Compound & Space group & System & Method & Remark & Result & measured \\
\hline
In$_2$SeS & P6$_3$mc & - & PBE+D3(BJ) & - & C$_{13}$ 12.94 GPa; C$_{33}$ 37.10 GPa; C$_{44}$ 8.76 GPa & - \\
PbSnSe$_2$ & R$\bar{3}$m & (11$\bar{2}$0) surface, 8.7 Å film & r²SCAN & - & mean NN distance 2.784 Å; distance between the top and bottom atomic planes of the slab 6.700 Å; minimum nearest-neighbour distance 2.747 Å & - \\
high-temperature clinoenstatite (magnesium metasilicate) & - & (001) surface, 7.4 Å film & rigid-ion Morse (force field) & - & E$_{surf}$ 1.62 J/m^2 & - \\
CoPdSi$_2$ & P2$_1$ & - & GGA-PBEsol & - & density of electronic states g(E) within roughly 0.2 eV on either side of the Fermi level 0.439 states/eV per atom & - \\
W$_2$SeTe$_3$ & C2/m & freestanding sheet, 2 layers & HSE06@PBE & - & calculated energy gap 1.44 eV & - \\
NaLiSi$_4$N$_6$ & Cm & - & GGA-PBEsol & - & directional harmonic mean hole mass ⟨1/m$_h$*⟩⁻¹ 2.362 m_e; arithmetic mean of the Voigt and Reuss shear moduli 116.8 GPa; VRH Young's modulus 286.4 GPa; maximum zone-centre vibrational frequency of the computational cell 1132 cm^-1; ΔE$_{mix}$ vs. Cmc21 NaSi$_2$N$_3$ and Cmc21 LiSi$_2$N$_3$ 12.29 meV/atom; ν$_{VRH}$ 0.226 & - \\
TiSnSe4 & Imma & - & SevenNet-0 (machine-learned potential) & - & cell volume per atom 25.6 Å3/atom & - \\
Ga4As3N & P-43m & - & GGA-PBEsol & doubtful & density of electronic states g(E) within roughly 0.4 eV on either side of the Fermi level 0.103 states/eV per atom & - \\
hexagonal close-packed ruthenium & - & (0001) surface, 4.3 Å film & LDA & - & density of electronic states g(E) within roughly 0.2 eV on either side of the Fermi level 1.369 states/eV per atom & - \\
3C-silicon carbide & - & (110) surface, 13.9 Å film, hydrogen-capped & HSE06@PBE & - & VBM depth below vacuum 5.68 eV & - \\
Mo$_2$SSe$_2$Te & P3m1 & F$_\text{i}^{0}$ defect, 24-atom cell, from the pure elements & PBE+D3(BJ) & - & energy of formation 0.07 eV & - \\
CoFe & R$\bar{3}$m & - & GGA-PBE & - & cell volume per atom 11.4 Å3/atom & CoFe (Pm-3m): volume = 11.66 Å³/atom (diffraction) \\
SrZnOS & Cmcm & - & r2SCAN+D3(BJ) & - & formation energy from the elements -2.10 eV atom⁻¹ & - \\
beta-quartz silica & - & - & r²SCAN & - & cell volume per atom 13.7 Å3/atom & volume = 13.23 Å³/atom (diffraction) \\
CoPtPdNi & P4mm & (110) surface, 5.6 Å film & GGA-PBE & - & density of electronic states g(E) within roughly 0.2 eV on either side of the Fermi level 1.467 states/eV per atom; spin polarization ratio near the Fermi energy -68.22 %; highest spin moment of any atom 2.106 Bohr magnetons & - \\
TiSnSi$_2$O$_8$ & P3m1 & - & GGA-PBEsol & - & crystal density 2.264 g cm⁻³; mean NN distance 1.667 Å; unit-cell parameter a 5.665 Å; lattice parameter c 9.253 Å; average distance d$_{avg}$ from Si to the 4 nearest atoms 1.617 Å; average distance d$_{avg}$ from Sn to the 4 nearest atoms 1.903 Å & - \\
Pd2GeSi & Pmc21 & - & GGA-PBE & - & unit-cell parameter a 3.504 Å; lattice constant b 6.279 Å; lattice parameter c 5.754 Å & - \\
W$_4$GeSi$_7$ & Amm2 & V$_\text{Si}^{0}$ defect (site 5 of 5), 24-atom cell & GGA-PBE & - & density of electronic states g(E) within roughly 0.4 eV on either side of the Fermi level 0.327 states/eV per atom & - \\
W3Ge2Si4 & C2/m & - & GGA-PBE & - & density of electronic states g(E) within roughly 0.4 eV on either side of the Fermi level 0.187 states/eV per atom & - \\
PtSeTe & Cm & Br substituting for Te (site 1 of 3), 1 in 9 & GGA-PBEsol & - & unit-cell parameter a 12.09 Å; lattice constant b 3.892 Å; lattice parameter c 8.506 Å; average distance from the dopant site to its 3 nearest neighbors 2.691 Å; relative change in mean atomic volume 0.163 % & - \\
t-zirconia & - & (100) surface, 7.2 Å film & PBE0@PBE & - & VBM depth below vacuum 7.45 eV & - \\
B2 AlPt & Pm-3m & (110) surface, 8.7 Å film & GGA-PBEsol & - & E$_{surf}$ 1.17 J/m^2 & - \\
ZrTi3Si4 & Pm & Al substituting for Si (site 1 of 4), 6.25% Al & GGA-PBEsol & - & unit-cell parameter a 5.073 Å; lattice constant b 3.668 Å; lattice parameter c 6.609 Å; average distance from the dopant site to its 9 nearest neighbors 2.643 Å; relative change in mean atomic volume 0.790 % & - \\
VMnP & P4/nmm & (100) surface, 3.5 Å film & revPBE & doubtful & density of electronic states g(E) within roughly 0.2 eV on either side of the Fermi level 1.051 states/eV per atom; spin polarization ratio near the Fermi energy -21.21 %; highest spin moment of any atom 3.418 Bohr magnetons & - \\